{"formula": "TaTiSi4", "sg": "C2, no. 5", "case": "Ge(Si) defect (site 1 of 4), 1-in-20 replacement", "xc": "PBEsol", "ΔE_sub [eV]": 0.46}
{"formula": "gray As", "sg": "R-3m", "case": "(11-20) surface, 5.7 Å film", "xc": "vdW-DF2", "remark": "doubtful: the k-points may have missed a band edge, or a crossing of bands", "valence band maximum below the vacuum level [eV]": 4.90}
{"formula": "α-FeBiO3", "xc": "SCAN", "highest spin magnetic moment among all atomic sites [Bohr magnetons]": 3.976, "measured": "ordered moment = 3.75 μB (R3c, for Fe)"}
{"formula": "beta-cristobalite SiO2 (110) surface", "sg": "I-42d, no. 122", "case": "10.6 Å slab", "xc": "PBE", "remark": "doubtful: it includes the strain energy of another functional's geometry", "surface energy σ [J m-2]": 1.87, "measured": "SiO2 (phase not stated): mean surface energy = 0.307 J/m² (silica)"}
{"formula": "M'-TaYO4", "sg": "P2/c, no. 13", "xc": "HSE06@PBE", "theoretical max. energy gap near EF [eV]": 5.941, "theoretical energy of the lowest unoccupied state relative to the highest occupied state [eV]": 5.941, "measured": "optical gap = 5.1 eV (at an unstated temperature, from absorption and luminescence, on a powder)"}
{"formula": "ordered GaAs0.5Sb0.5 (11-20) surface", "sg": "R3m, no. 160", "case": "4.2 Å slab", "xc": "PBEsol", "nearest-neighbor distance averaged over all atoms [Å]": 2.478, "extent of the slab's atomic coordinates along the surface normal [Å]": 2.917, "shortest interatomic distance [Å]": 2.398}
{"formula": "LaSO (110) surface", "sg": "Cmce, no. 64", "case": "8.2 Å slab", "xc": "HSE06@PBE", "valence band maximum below the vacuum level [eV]": 4.37}
{"formula": "Fe2Co", "sg": "R32", "case": "neutral Fe-on-Co antisite, 24-atom cell", "xc": "PBE", "electronic density of states near the Fermi level (within about 0.4 eV) [states/eV per atom]": 1.492}
{"formula": "Ge2Sb4SeSTe6", "case": "isolated sheet", "xc": "LDA", "remark": "doubtful", "electron affinity χ [eV]": 4.37}
{"formula": "CdAs (001) surface", "sg": "Pbca, no. 61", "case": "12.2 Å slab", "xc": "PBE", "valence band maximum below the vacuum level [eV]": 4.49}
{"formula": "Ni2PtFe", "sg": "Pmmm, no. 47", "xc": "PET-OMat-S (machine-learned potential)", "wavenumber of the lowest-lying optical phonon at the Brillouin zone centre (negative if imaginary) [cm⁻¹]": 113.2}
{"formula": "InSbSTe2", "sg": "R3m", "case": "Br substituting for Te (next to 3 Sb), 1 in 14", "xc": "rVV10", "remark": "doubtful", "ΔE_sub [eV]": -0.99}
{"formula": "FeMnSe2", "sg": "P-3m1, no. 164", "xc": "PET-OMat-S (machine-learned potential)", "Voigt–Reuss–Hill shear modulus [GPa]": 44.59, "Young's modulus (Voigt–Reuss–Hill average) [GPa]": 117.3, "C11 [GPa]": 162.8, "C12 [GPa]": 73.95, "C13 [GPa]": 74.17, "C33 [GPa]": 187.5}
{"formula": "ScInN2", "case": "(110) film, about 9 Å thick ({100} on the underlying cubic axes), with Y for the outermost Sc", "xc": "r²SCAN", "valence band maximum below the vacuum level [eV]": 3.30}
{"formula": "NbMo", "sg": "Cmmm", "xc": "LDA", "electronic density of states near the Fermi level (within about 0.2 eV) [states/eV per atom]": 0.619, "mean Fermi speed [10⁵ m/s]": 7.586}
{"formula": "WTaTe4", "sg": "P-6m2, no. 187", "case": "Ta(W)^{0} defect, simulation box of 24 atoms", "xc": "SCAN", "remark": "doubtful", "electronic density of states near the Fermi level (within about 0.4 eV) [states/eV per atom]": 0.568}
{"formula": "Ga4CaBaP4 (11-20) surface", "sg": "P-3m1, no. 164", "case": "5.9 Å slab", "xc": "revPBE", "remark": "doubtful: it includes the strain energy of another functional's geometry", "surface energy σ [J m-2]": 0.72}
{"formula": "Ni3CoFe3 (100) surface", "sg": "Imm2, no. 44", "case": "6.2 Å slab", "xc": "PBEsol", "electronic density of states near the Fermi level (within about 0.2 eV) [states/eV per atom]": 1.166, "spin polarisation near the Fermi level [%]": -64.61, "highest spin magnetic moment among all atomic sites [Bohr magnetons]": 2.893}
{"formula": "PtIrGe2", "sg": "Pmn2_1, no. 31", "xc": "LDA", "average volume per atom [Å³ per atom]": 15.5}
{"formula": "NbScH2", "sg": "Pmmm, no. 47", "xc": "WC", "electronic density of states near the Fermi level (within about 0.4 eV) [states/eV per atom]": 0.454}
{"formula": "In2AsBi", "sg": "P4mm, no. 99", "case": "isolated sheet, 3-layer-thick film", "xc": "rev-vdW-DF2", "remark": "doubtful", "work function Φ [eV]": 4.41}
{"formula": "La4Se3S", "sg": "Pm-3m", "case": "Cl substituting for S, 1 in 4", "xc": "PBE+D3", "remark": "doubtful: it includes the strain energy of another functional's geometry", "ΔE_sub [eV]": 0.89}
{"formula": "D03 Mn3Si", "xc": "r²SCAN", "electronic density of states near the Fermi level (within about 0.2 eV) [states/eV per atom]": 0.451, "mean Fermi speed [10⁵ m/s]": 2.863, "spin polarisation near the Fermi level [%]": -87.35, "highest spin magnetic moment among all atomic sites [Bohr magnetons]": 1.709, "measured": "ordered moment = 1.72 μB (single crystal, for Mn, single-crystal neutron diffraction)"}
{"formula": "ordered Hf0.5Zr0.5O2", "sg": "P-4m2, no. 115", "case": "Va(O)^{0} defect (10-fold site), 48-atom supercell at +2.4% (001) epitaxial strain", "xc": "LDA", "average outward movement of the atoms coordinating the defect site [Å]": -0.051, "maximum displacement of a host atom from its unrelaxed position [Å]": 0.269}